First-principles data

- ScZnInO4 in R3m: MACE-MPA-0 (machine-learned potential) (remark: without LO-TO splitting) highest Γ-point phonon frequency 648 1/cm
- orthorhombic tridymite (silicon dioxide) in C2221, -1.5% [010] uniaxial strain: HSE06@PBE computed minimum direct energy gap 7.447 eV [lab value: unstrained SiO2 (P42/mnm): optical gap 8.75 eV (single crystal, 290 K, optical absorption threshold)]